{"compound": "zinc-blende ZnS", "space_group": "F-43m", "method": "the RPA on formation and cohesion (on r²SCAN's orbitals)", "formation energy by the RPA [eV per atom]": -1.03, "cohesive energy by the RPA [eV per atom]": 2.95, "measured": "formation enthalpy = -206.1 kJ/mol, cohesive energy = 3.16 eV per atom (zinc blende)"}
{"compound": "Hf₃Pd₄Ge (hafnium palladium germanide)", "space_group": "Im-3m", "method": "the RPA on formation and cohesion (on r²SCAN's orbitals)", "formation energy by the RPA [eV per atom]": -0.44, "cohesive energy by the RPA [eV per atom]": 5.09}
{"compound": "Y-Pd-Sn compound YPd₁₅Sn₄", "space_group": "P4/mmm", "method": "the RPA on formation and cohesion (on r²SCAN's orbitals)", "remark": "from white Sn", "formation energy by the RPA [eV per atom]": -0.65}
{"compound": "zinc-blende indium(III) antimonide", "method": "the RPA on formation and cohesion (on r²SCAN's orbitals)", "formation energy by the RPA [eV per atom]": -0.16, "cohesive energy by the RPA [eV per atom]": 2.76, "measured": "formation enthalpy = -30.5 kJ/mol (298.15 K), cohesive energy = 2.81 eV per atom (with the zero-point energy taken out)"}
{"compound": "D024 Pt₃Zr", "method": "the RPA on formation and cohesion (on r²SCAN's orbitals)", "remark": "from hcp Zr", "formation energy by the RPA [eV per atom]": -1.11, "measured": "formation enthalpy = -552 kJ/mol (298 K)"}
{"compound": "Li3CoFeS4", "space_group": "P1", "method": "the RPA on formation and cohesion (on r²SCAN's orbitals)", "remark": "from ferromagnetic hcp Co", "formation energy by the RPA [eV per atom]": -0.95}
{"compound": "cuprous sulfide (Cu₂S)", "space_group": "P4₃2₁2", "method": "the RPA on formation and cohesion (on r²SCAN's orbitals)", "formation energy by the RPA [eV per atom]": -0.24, "cohesive energy by the RPA [eV per atom]": 3.32, "measured": "Cu2S (chalcocite, P21/c): formation enthalpy = -79.5 kJ/mol, or -0.275 eV/atom (298.15 K); Cu2S (phase not stated): cohesive energy = 3.55 eV per atom (heats of formation)"}
{"compound": "Al6Ge", "space_group": "R-3", "method": "the RPA on formation and cohesion (on r²SCAN's orbitals)", "formation energy by the RPA [eV per atom]": 0.08, "cohesive energy by the RPA [eV per atom]": 3.24}
{"compound": "LaIrSi (lanthanum iridium silicide)", "space_group": "P2₁3", "method": "the RPA on formation and cohesion (on r²SCAN's orbitals)", "formation energy by the RPA [eV per atom]": -0.92}
{"compound": "La₂SbSe", "space_group": "R-3m", "method": "the RPA on formation and cohesion (on r²SCAN's orbitals)", "formation energy by the RPA [eV per atom]": -1.75}
{"compound": "aluminium arsenate (AlAsO₄)", "space_group": "I-4", "method": "the RPA on formation and cohesion (on r²SCAN's orbitals)", "formation energy by the RPA [eV per atom]": -2.27, "cohesive energy by the RPA [eV per atom]": 4.92, "measured": "AlAsO4 (P3121): formation enthalpy = -1431.1 kJ/mol (298.15 K)"}
{"compound": "Ni-Rh-Al compound NiRhAl₂", "space_group": "P4/mmm", "method": "the RPA on formation and cohesion (on r²SCAN's orbitals)", "formation energy by the RPA [eV per atom]": -0.84, "cohesive energy by the RPA [eV per atom]": 4.93}
{"compound": "B₂F₄S", "space_group": "C2", "method": "the RPA on formation and cohesion (on r²SCAN's orbitals)", "formation energy by the RPA [eV per atom]": -2.32, "cohesive energy by the RPA [eV per atom]": 4.72}
{"compound": "La₃AlO (lanthanum aluminum oxide)", "space_group": "Pm-3m", "method": "the RPA on formation and cohesion (on r²SCAN's orbitals)", "formation energy by the RPA [eV per atom]": -1.39}
{"compound": "AlRh₃O₆ (aluminum rhodium oxide)", "space_group": "R3", "method": "the RPA on formation and cohesion (on r²SCAN's orbitals)", "formation energy by the RPA [eV per atom]": -1.42, "cohesive energy by the RPA [eV per atom]": 4.91}
{"compound": "TiTa2VCr5", "space_group": "P-3m1", "method": "the RPA on formation and cohesion (on r²SCAN's orbitals)", "remark": "from hcp Ti", "formation energy by the RPA [eV per atom]": -0.14}
{"compound": "Ca₃GeS₂", "space_group": "Cmcm", "method": "the RPA on formation and cohesion (on r²SCAN's orbitals)", "formation energy by the RPA [eV per atom]": -1.80, "cohesive energy by the RPA [eV per atom]": 4.13}
{"compound": "D023 zirconium trialuminide", "method": "the RPA on formation and cohesion (on r²SCAN's orbitals)", "remark": "from hcp Zr", "formation energy by the RPA [eV per atom]": -0.52, "measured": "formation enthalpy = -206.4 kJ/mol (D023 tetragonal (tI16), 298 K, solution calorimetry in liquid Al)"}
{"compound": "trifluorophosphine (PF₃)", "space_group": "P6₃", "method": "the RPA on formation and cohesion (on r²SCAN's orbitals)", "formation energy by the RPA [eV per atom]": -2.38, "cohesive energy by the RPA [eV per atom]": 3.76}
{"compound": "F₄O₃TaV", "space_group": "Pm", "method": "the RPA on formation and cohesion (on r²SCAN's orbitals)", "formation energy by the RPA [eV per atom]": -2.84}
{"compound": "pyrite iron(II) disulfide", "method": "the RPA on formation and cohesion (on r²SCAN's orbitals)", "formation energy by the RPA [eV per atom]": -0.57, "cohesive energy by the RPA [eV per atom]": 3.80, "measured": "formation enthalpy = -178 kJ/mol (pyrite, 298 K), cohesive energy = 1152.1 kJ/mol (standard enthalpy of atomisation at 298 K)"}
{"compound": "Pd₃Te₂ (palladium telluride)", "space_group": "R32", "method": "the RPA on formation and cohesion (on r²SCAN's orbitals)", "formation energy by the RPA [eV per atom]": -0.37, "cohesive energy by the RPA [eV per atom]": 3.40}
{"compound": "chalcopyrite zinc silicon arsenide", "method": "the RPA on formation and cohesion (on r²SCAN's orbitals)", "remark": "from grey As", "formation energy by the RPA [eV per atom]": -0.27, "measured": "formation enthalpy = -92.9 kJ/mol"}
{"compound": "TiNi6Si", "space_group": "P4/mmm", "method": "the RPA on formation and cohesion (on r²SCAN's orbitals)", "remark": "from hcp Ti", "formation energy by the RPA [eV per atom]": -0.39}
{"compound": "yttrium scandate (YScO₃)", "space_group": "R3c", "method": "the RPA on formation and cohesion (on r²SCAN's orbitals)", "formation energy by the RPA [eV per atom]": -3.86, "cohesive energy by the RPA [eV per atom]": 6.98}
{"compound": "strontium orthoborate (Sr₃(BO₃)₂)", "space_group": "R-3c", "method": "the RPA on formation and cohesion (on r²SCAN's orbitals)", "formation energy by the RPA [eV per atom]": -3.14, "cohesive energy by the RPA [eV per atom]": 5.91}
{"compound": "NbVC₂ (niobium vanadium carbide)", "space_group": "R-3m", "method": "the RPA on formation and cohesion (on r²SCAN's orbitals)", "formation energy by the RPA [eV per atom]": -0.55}
{"compound": "fluorite-type platinum dialuminide", "space_group": "Fm-3m", "method": "the RPA on formation and cohesion (on r²SCAN's orbitals)", "formation energy by the RPA [eV per atom]": -0.90, "cohesive energy by the RPA [eV per atom]": 4.91, "measured": "formation enthalpy = -252 kJ/mol (quoted from the de Boer and Pretorius compilations)"}
{"compound": "ScNi₄Si₂ (scandium nickel silicide)", "space_group": "P4₂/mnm", "method": "the RPA on formation and cohesion (on r²SCAN's orbitals)", "formation energy by the RPA [eV per atom]": -0.59, "cohesive energy by the RPA [eV per atom]": 4.86}
{"compound": "thorium sesquiselenide (Th₂Se₃)", "space_group": "P-4m2", "method": "the RPA on formation and cohesion (on r²SCAN's orbitals)", "formation energy by the RPA [eV per atom]": -1.71, "measured": "Th2Se3 (Pnma): formation enthalpy = -936 kJ/mol (298 K, static bomb calorimetry)"}
{"compound": "VP", "space_group": "I41md", "method": "the RPA on formation and cohesion (on r²SCAN's orbitals)", "formation energy by the RPA [eV per atom]": -0.85, "measured": "VP (P63/mmc): formation enthalpy = -255.2 kJ/mol (298 K, relative to red phosphorus)"}
{"compound": "La₃Rh₂Sb₃ (lanthanum rhodium antimonide)", "space_group": "R-3m", "method": "the RPA on formation and cohesion (on r²SCAN's orbitals)", "formation energy by the RPA [eV per atom]": -1.06}